DFT results

GGA-PBE run on MoSe2, sheet finished: electron affinity = 3.89 eV
rVV10 run on WReTe4 in P-6m2, at 3 GPa finished: lattice constant a = 3.599 Å, lattice constant c = 13.46 Å, density = 9.683 g/cm³, mean distance to the nearest neighbour = 2.736 Å, mean distance from the W site to its 6 nearest neighbours = 2.761 Å
r²SCAN run on anti-CdCl2-type Cs2O in R-3m finished: hole mass (harmonic mean over directions) = 2.436 m_e
mBJ run on lead zirconium tin oxide Pb2ZrSnO6 in Pmm2, uniaxial strain ε = +1.5% along [100] (remark: doubtful) finished: hole mass (harmonic mean over directions) = 1.070 m_e
GGA-PBE run on K1 Na1 Nb1 O6 Sb1 in F-43m, +3% biaxial strain in (110), no Poisson relaxation finished: static permittivity = 79.7
rev-vdW-DF2 run on Bi2 Ge1 Sb2 Te7 in P-3m1, -2.4% (0001) biaxial strain finished: volume = 31.7 Å³/atom
GGA-PBEsol run on GeSi3C4 in P3m1, -1.5% uniaxial strain along [0001] finished: lattice constant a = 3.120 Å, lattice constant c = 10.04 Å, density = 4.020 g/cm³, mean distance to the nearest neighbour = 1.880 Å, shortest distance from C to its first shell of neighbours = 1.857 Å, longest distance from C to its first shell of neighbours = 1.969 Å
GGA-PBEsol run on cubic palladium disulfide finished: volume = 16.8 Å³/atom; vs lab value: PdS2 (Pbca): volume 18.99 Å³/atom (diffraction)
GGA-PBEsol run on cubic Hf3N4 in I-43d finished: lowest optical phonon at the zone centre (negative if imaginary) = 102.7 cm⁻¹, birefringence (extraordinary less ordinary index) = 0.000
PBE+D3(BJ) run on rock-salt sodium chloride finished: energy of formation = -1.98 eV/atom; vs lab value: formation enthalpy -411 kJ/mol (298 K, bomb calorimetry)
GGA-PBEsol run on Ni4 O8 Si1 Ti1 in F-43m, lattice parameters set to Ni4TiGeO8 values finished: net moment = 0.57 μB/atom
EAM (force field) run on intermetallic Co2NiCu in I4/mmm finished: shear modulus (Hill average) = 68.70 GPa, Young's modulus (Hill average) = 181.4 GPa, elastic constant C11 = 217.8 GPa, elastic constant C12 = 146.0 GPa, elastic constant C13 = 143.4 GPa, elastic constant C33 = 214.1 GPa
LDA run on C1 Si1 Ta1 V1 in R3m finished: energy of formation = -0.44 eV/atom
GGA-PBEsol run on intermetallic PtCuNi in F-43m finished: net moment = 0.31 μB/atom
PET-OMat-S (machine-learned potential) run on zirconium titanium niobium nitride ZrTi3NbN5 in I4mm finished: volume = 10.5 Å³/atom
MACE-MPA-0 (machine-learned potential) run on Ni2AgIn in P-6m2 finished: volume = 16.7 Å³/atom